| Formula | Space group | Case | Theory | Remark | Result | observed |
|---|---|---|---|---|---|---|
| cadmium magnesium zinc telluride (Cd<sub>2</sub>MgZn<sub>3</sub>Te<sub>6</sub>) | No. 1 | - | TASK | - | calculated band gap 2.51 eV | - |
| MgZn<sub>2</sub>S<sub>2</sub>Se | No. 156 | -0.5% isotropic strain within the (0001) plane | PET-OMat-S (machine-learned potential) | - | energy relative to the unstrained cell 0.412 meV/atom; mean in-plane stress, positive in tension -0.600 GPa | - |
| VTiCN | No. 160 | under an applied pressure of 7.5 GPa | SevenNet-l3i5 (machine-learned potential) | without LO-TO splitting | top optical phonon 658 cm⁻¹ | - |
| potassium aluminum gallium oxide (K<sub>3</sub>AlGa<sub>2</sub>O<sub>6</sub>) | No. 12 | - | PBEsol | - | volume 11.7 Å³ per atom | - |
| magnesium cadmium sulfide (MgCd<sub>2</sub>S<sub>3</sub>) | No. 156 | +3.6% isotropic strain within the (0001) plane | LDA | - | hole mass (harmonic mean over directions) 0.396 m_e | - |
| molybdenum dinitride | No. 194 | under uniaxial strain of +1.2% in the [11-20] direction | r²SCAN | - | mean transverse strain -0.262 % | - |
| zinc-blende boron monophosphide | - | under uniaxial strain of -1% in the [110] direction | HSE06 | - | volume 11.4 Å³ per atom | unstrained BP (F-43m): volume 11.68 Å³/atom (diffraction) |
| ditantalum pentoxide | No. 12 | -1% isotropic strain within the (100) plane | r²SCAN | - | volume 17.3 Å³ per atom | unstrained Ta2O5 (Pmmm): volume 12.73 Å³/atom (diffraction) |
| luzonite-type InGa<sub>3</sub>P<sub>4</sub> | - | - | r²SCAN | without LO-TO splitting | top optical phonon 368 cm⁻¹ | - |
| ZrNi2Cu3 | P6/mmm | - | SOGGA | - | energy of formation -0.18 eV per atom | - |
| cadmium zinc sulfide (CdZn<sub>2</sub>S<sub>3</sub>) | No. 9 | - | HSE06 | - | energy of formation -0.90 eV per atom | - |
| barium molybdenum tungsten oxide (Ba<sub>6</sub>MoWO<sub>12</sub>) | No. 148 | - | HSE06 | - | energy of formation -2.62 eV per atom | - |